DFT-PBEsol gives MoCr₂Ge [Ama2, orthorhombic] (under biaxial strain of -3% in the (010) plane) a density of states within about 0.2 eV of the Fermi level of 0.670 states/eV per atom, an energy relative to the unstrained cell of 35.95 meV/atom and a mean in-plane stress, positive in tension of -15.36 GPa.

DFT-PBEsol gives Pb₃STeSe [C2/m, monoclinic] (under biaxial strain of +1.2% in the (100) plane) (remark: doubtful: the gap is so narrow that the bands may be inverted) an electron effective mass of 0.11 m_e.

DFT-PBEsol gives CuBiO₂ [P2₁/m, monoclinic] (under biaxial strain of -0.75% in the (001) plane) a lattice constant a of 5.988 Å, a lattice constant b of 3.558 Å, a lattice constant c of 6.595 Å, a density of 8.004 g/cm³, a mean distance to the nearest neighbour of 1.909 Å and a shortest distance from Bi to its first shell of neighbours of 2.187 Å.

optPBE-vdW gives Pd₇Ge [Fm3̄m, cubic] (under biaxial strain of +2.4% in the (001) plane) a volume of 15.6 Å³/atom.

DFT (r2SCAN) gives InAlO₃ [Pm3̄m, cubic] a volume of 9.9 Å³/atom.

DFT (r2SCAN) predicts that HfZrGe2O8 [P-42m] has a volume of 10.6 Å³/atom.

r2SCAN+D3(BJ) predicts that C₇H₃ClN₂O₂ [P1̄, triclinic] (P = 6 GPa) has a longest distance from N to its first shell of neighbours of 1.224 Å and a change in volume of -20.55 %.

DFT (r2SCAN) gives BaCu₄As₂ [R3̄m, rhombohedral] (under biaxial strain of +0.8% in the (0001) plane) a lattice constant a of 4.224 Å, a lattice constant c of 24.60 Å, a density of 7.093 g/cm³, a mean distance to the nearest neighbour of 2.570 Å, a shortest distance from Cu to its first shell of neighbours of 2.426 Å and a longest distance from Cu to its first shell of neighbours of 3.107 Å. As measured, unstrained BaCu4As2 (R-3m) has a = 4.234, c = 24.475 Å (diffraction).

HSEsol predicts that Y₃Pd₂In₃ [P6̄2m, hexagonal] has a calculated band gap of 0.00 eV.

DFT (LDA) predicts that NaMoTl₂F₆ [Fm3̄m, cubic] has a magnetic moment of 0.30 μB/atom.

MACE-MPA-0 (machine-learned potential) predicts that Zn₂CuGaSe₄ [Amm2, orthorhombic] has a formation energy of -0.57 eV/atom.

LDA (VWN) predicts that L12 CoPt₃ (uniaxial [001] strain of +1%, laterally clamped) has a density of states within about 0.2 eV of the Fermi level of 1.410 states/eV per atom, a mean Fermi velocity of 3.312 10⁵ m/s, a spin polarisation near the Fermi level of -40.02 % and a largest spin moment on one atom of 1.885 μB. Experiment gives unstrained CoPt3 (Pm-3m) an ordered moment of 1.64 μB (for Co, polarized neutron diffraction).